{"formula": "HfMoO4", "sg": "I41/amd", "case": "Cr at the Mo position, 1 out of 4", "xc": "r²SCAN+rVV10", "calculated widest gap near the Fermi level [eV]": 0.542, "calculated gap between filled and empty levels [eV]": 0.372}
{"formula": "ZrSn2SSe5", "sg": "Cm", "case": "N at the S position, 25% N doping", "xc": "HSE06+D3(BJ)", "remark": "doubtful: the k-mesh, or the interpolation on it, may be too coarse", "calculated widest gap near the Fermi level [eV]": 0.506}
{"formula": "Cd2Hg2S3Se", "sg": "Pm", "case": "P substituting for Se, 1 in 4", "xc": "hybrid DFT (HSE06)", "calculated widest gap near the Fermi level [eV]": 0.791, "calculated gap between filled and empty levels [eV]": 0.000}
{"formula": "Mg2Zn3S3Te2", "sg": "R3m", "case": "neutral S vacancy (site 1 of 3), 30-atom cell", "xc": "DD-r²SCANH", "calculated widest gap near the Fermi level [eV]": 1.767, "calculated gap between filled and empty levels [eV]": 1.767}
{"formula": "chalcopyrite magnesium silicon arsenide", "experimental value": "band gap = 1.83 eV", "xc": "B3LYP", "calculated widest gap near the Fermi level [eV]": 2.585, "calculated gap between filled and empty levels [eV]": 2.585}
{"formula": "BiTe2", "sg": "C2/m", "xc": "B3LYP", "calculated widest gap near the Fermi level [eV]": 1.214, "calculated gap between filled and empty levels [eV]": 1.214}
{"formula": "pseudo-hollandite TlCr5Se8", "xc": "CAM-B3LYP", "calculated widest gap near the Fermi level [eV]": 3.175, "calculated gap between filled and empty levels [eV]": 3.175, "largest spin moment on one atom [μB]": 3.121}
{"formula": "LaBiAl2O6", "sg": "R3", "case": "neutral missing O atom (site 2 of 2), 40-atom supercell", "xc": "PBE0-1/3", "calculated widest gap near the Fermi level [eV]": 3.575, "calculated gap between filled and empty levels [eV]": 3.575}
{"formula": "TlCuMnSe2", "sg": "I-4m2", "case": "neutral Mn-on-Cu antisite, 25-atom cell", "xc": "hybrid DFT (HSE06)", "remark": "not the ground state", "calculated widest gap near the Fermi level [eV]": 1.008, "calculated gap between filled and empty levels [eV]": 0.000, "net spin moment of the cell [μB]": 29, "largest spin moment on one atom [μB]": 4.389}
{"formula": "Ba4Au2AsP", "sg": "P2/m", "xc": "AM05", "calculated widest gap near the Fermi level [eV]": 0.722, "calculated gap between filled and empty levels [eV]": 0.722}
{"formula": "InSiTe3", "sg": "P-31m", "case": "Sn substituting for Si, 1 in 6", "xc": "HSE06+D3(BJ)", "calculated widest gap near the Fermi level [eV]": 0.763, "calculated gap between filled and empty levels [eV]": 0.763}
{"formula": "strontium orthovanadate", "sg": "R-3m", "case": "In at the Sr position (10-fold site), 8.33% In doping", "experimental value": "undoped Sr3V2O8 (R-3m): band gap = 3.45 eV (powder, 295 K, UV-visible diffuse reflectance)", "xc": "DD-RSH-CAM", "calculated widest gap near the Fermi level [eV]": 2.646, "calculated gap between filled and empty levels [eV]": 2.397, "net spin moment of the cell [μB]": 1, "largest spin moment on one atom [μB]": 0.302}